GGA-PBEsol run on LaCuS2 (P21/c) finished: hole conductivity effective mass (directional harmonic mean) = 0.452 m_0
r²SCAN run on MnFe2Ni9 (P4/mmm) finished: net magnetic moment μ = 1.34 Bohr magnetons per atom
HSE06@PBE run on BN (boron nitride) (Fmm2), biaxially strained by +1.2% in the (010) plane finished: theoretical direct band gap = 5.853 eV; vs measured: BN (hexagonal (layered), P63/mmc): smallest direct gap 6.42 eV (film, 300 K, photocurrent excitation spectroscopy)
vdW-DF2 run on Cr2F5 (chromium(II,III) fluoride) (C2/c), FM finished: net magnetic moment μ = 1.00 Bohr magnetons per atom
GGA-PBEsol run on wurtzite MgTe (P63mc), at 2 GPa finished: length of lattice vector a = 4.484 Å, cell parameter along the c axis = 7.284 Å, density = 3.977 g cm⁻³, mean distance to the closest neighbouring atom = 2.740 Å, minimum distance from Mg to its nearest neighbors = 2.740 Å, longest Mg–X distance (X = first-shell neighbor) = 2.745 Å; vs measured: MgTe (P63mc) at ambient pressure: a = 4.54, c = 7.395 Å; MgTe (hexagonal, P63mc) at ambient pressure: density 3.86 g/cm³
PET-OMat-S (machine-learned potential) run on Mg8S7Se (P3m1), -0.5% uniaxial strain along [0001] finished: mean atomic volume = 23.5 Å^3/atom
HSE03 run on rutile titanium dioxide (P4_2/mnm), biaxially strained by +1.2% in the (001) plane finished: theoretical direct band gap = 3.045 eV; vs measured: unstrained TiO2 (rutile, P42/mnm): smallest direct gap 3.2 eV
BLYP run on ZrSiO4 (zirconium silicate) (Cmmm) finished: mean atomic volume = 10.8 Å^3/atom; vs measured: ZrSiO4 (I41/amd): volume 10.86 Å³/atom (diffraction)
GGA-PBEsol run on antiperovskite Cr3GaN, (001) biaxial strain, ε_∥ = +2%, ε_⊥ = 0 finished: near-Fermi-level density of states (DOS, window half-width ≈ 0.2 eV) = 1.056 states/eV per atom, strain energy E_s = 16.05 meV/atom, ⟨σ_∥⟩ (tension positive) = 11.48 GPa
HSE06@PBE run on KBe2BO3F2 (R32) finished: theoretical VBM–CBM gap = 8.03 eV; vs measured: optical gap 8.43 eV (UV absorption edge)
GGA-PBE run on ordered NiGe0.5Si0.5 (Pmc2_1), (100) biaxial strain, ε_∥ = -1.5%, ε_⊥ = 0 finished: mean distance to the closest neighbouring atom = 2.301 Å, minimum distance from Si to its nearest neighbors = 2.275 Å, longest Si–X distance (X = first-shell neighbor) = 2.754 Å
GGA-PBEsol run on ZnSn2O5 (Cmcm) finished: CBM effective mass = 0.21 m_0
PET-OMAD-S (machine-learned potential) run on GeSb2Se4 (I-4m2), P = 4 GPa finished: mean atomic volume = 23.8 Å^3/atom
PBE+D3(BJ) run on ordered AlAs0.5Sb0.5 (Pmn2_1), -4.5% strain along the [010] axis, no transverse cell relaxation finished: CBM effective mass = 0.33 m_0
r²SCAN run on TaNb2N3 (Pmn2_1), biaxially strained by -1.6% in the (001) plane (remark: doubtful) finished: strain energy E_s = 14.25 meV/atom
HSE run on ordered GaSe0.5S0.5, atomically thin sheet (remark: doubtful) finished: IP = 6.49 eV
r²SCAN run on W2TiVO8 (Immm), biaxially strained by +1.2% in the (001) plane (remark: not the ground state) finished: net magnetic moment μ = 0.25 Bohr magnetons per atom
GGA-PBEsol run on calcite-type gallium borate, biaxially strained by +2% in the (0001) plane finished: strain perpendicular to the (0001) plane = -1.523 %
PET-OMAD-S (machine-learned potential) run on L12 PtAu3 finished: bulk modulus B = 187 GPa
HSE06@PBE run on Sn5ZnO6 (Pmm2), -1% uniaxial strain along [010] finished: theoretical VBM–CBM gap = 0.47 eV
WC run on MoSi2-type Au2Al (I4/mmm), P = 16 GPa finished: near-Fermi-level density of states (DOS, window half-width ≈ 0.2 eV) = 0.223 states/eV per atom, mean carrier speed at the Fermi energy = 11.68 10⁵ m/s
HSE06@PBE run on Ca2NCl (calcium nitride chloride) (R-3m) finished: theoretical VBM–CBM gap = 3.69 eV
DFT-LDA run on Li2HfMoO4 (P-6m2) finished: theoretical VBM–CBM gap = 0.00 eV
DFT-LDA run on Hg2STe (R-3m) finished: near-Fermi-level density of states (DOS, window half-width ≈ 0.2 eV) = 0.506 states/eV per atom, mean carrier speed at the Fermi energy = 6.353 10⁵ m/s
GGA-PBE run on ordered AlSe0.5S0.5 (Pmn2_1), ε_[100] = +1.6%, uniaxial finished: longest Se–X distance (X = first-shell neighbor) = 2.464 Å, mean ε_trans = -0.335 %
HSE03 run on SnPtTe4, atomically thin sheet (remark: doubtful: the gap is so narrow that the bands may be crossed or inverted) finished: theoretical VBM–CBM gap = 0.14 eV
PBE+D3(BJ) run on WSeTe (P-6m2), +3% biaxial strain in the (0001) plane, other dimensions held (remark: doubtful) finished: hole conductivity effective mass (directional harmonic mean) = 0.829 m_0
r²SCAN+rVV10 run on Zr8C3N5 (C2/m), ordering with C2/m symmetry, 46% of pairs unlike finished: formation energy = -1.72 eV atom⁻¹
GGA-PBE run on GeBi2Te4 (I-4m2) finished: mean atomic volume = 34.8 Å^3/atom; vs measured: GeBi2Te4 (R-3m): volume 29.61 Å³/atom (diffraction)
GGA-PBE run on NaMnP (P4/nmm) finished: length of lattice vector a = 3.755 Å, cell parameter along the c axis = 7.083 Å, density = 3.621 g cm⁻³, mean distance to the closest neighbouring atom = 2.502 Å; vs measured: a = 4.086, c = 6.884 Å (neutron powder diffraction), density 3.13 g/cm³ (Cu2Sb type, measured density)
DFT-LDA run on Ruddlesden–Popper Ca3Mn2O7 (Cmc2_1), ε_[001] = +3%, uniaxial finished: net magnetic moment μ = 0.50 Bohr magnetons per atom
r²SCAN+D3(BJ) run on CuBr2 (copper(II) bromide) (C2/m), biaxially strained by -1.6% in the (001) plane finished: theoretical VBM–CBM gap = 0.00 eV